DFT results

## MoGaSi2P5 (P3m1)
a learned potential, on a structure that the potential relaxed and DFT didn't results
volume by a learned potential, on a structure that it relaxed and DFT didn't: 18.70 Å³ per atom
formation energy by a learned potential, on a structure that it relaxed and DFT didn't: -0.281 eV per atom
energy above rivals by a learned potential, on a structure that it relaxed and DFT didn't: 98 meV per atom

## K2HfTe3 (P63/mcm)
a learned potential, on a structure that the potential relaxed and DFT didn't results
volume by a learned potential, on a structure that it relaxed and DFT didn't: 34.74 Å³ per atom
formation energy by a learned potential, on a structure that it relaxed and DFT didn't: -1.146 eV per atom
energy above rivals by a learned potential, on a structure that it relaxed and DFT didn't: 13 meV per atom

## OsO3 (Fd-3m)
a learned potential, on a structure that the potential relaxed and DFT didn't results
volume by a learned potential, on a structure that it relaxed and DFT didn't: 15.85 Å³ per atom
formation energy by a learned potential, on a structure that it relaxed and DFT didn't: -0.762 eV per atom
energy above rivals by a learned potential, on a structure that it relaxed and DFT didn't: 145 meV per atom

## Ca3SbN (P63/mmc)
a learned potential, on a structure that the potential relaxed and DFT didn't results
volume by a learned potential, on a structure that it relaxed and DFT didn't: 23.20 Å³ per atom
formation energy by a learned potential, on a structure that it relaxed and DFT didn't: -1.180 eV per atom
energy above rivals by a learned potential, on a structure that it relaxed and DFT didn't: 38 meV per atom
lab value: Ca3SbN (Pm-3m): volume 22.87 Å³/atom (diffraction)

## Tc2Ir3PtBe3 (I4mm)
a learned potential, on a structure that the potential relaxed and DFT didn't results
volume by a learned potential, on a structure that it relaxed and DFT didn't: 11.92 Å³ per atom
formation energy by a learned potential, on a structure that it relaxed and DFT didn't: -0.486 eV per atom
energy above rivals by a learned potential, on a structure that it relaxed and DFT didn't: 44 meV per atom

## NiPtTe2 (R3m)
a learned potential, on a structure that the potential relaxed and DFT didn't results
volume by a learned potential, on a structure that it relaxed and DFT didn't: 20.90 Å³ per atom
formation energy by a learned potential, on a structure that it relaxed and DFT didn't: -0.246 eV per atom
energy above rivals by a learned potential, on a structure that it relaxed and DFT didn't: 82 meV per atom

## KSi2BO6 (P21)
a learned potential, on a structure that the potential relaxed and DFT didn't results
volume by a learned potential, on a structure that it relaxed and DFT didn't: 13.50 Å³ per atom
formation energy by a learned potential, on a structure that it relaxed and DFT didn't: -2.949 eV per atom
energy above rivals by a learned potential, on a structure that it relaxed and DFT didn't: 50 meV per atom
lab value: KSi2BO6 (P212121): volume 12.23 Å³/atom (diffraction)

## Zr2NF2 (R-3m)
a learned potential, on a structure that the potential relaxed and DFT didn't results
volume by a learned potential, on a structure that it relaxed and DFT didn't: 13.14 Å³ per atom
formation energy by a learned potential, on a structure that it relaxed and DFT didn't: -2.588 eV per atom
energy above rivals by a learned potential, on a structure that it relaxed and DFT didn't: 189 meV per atom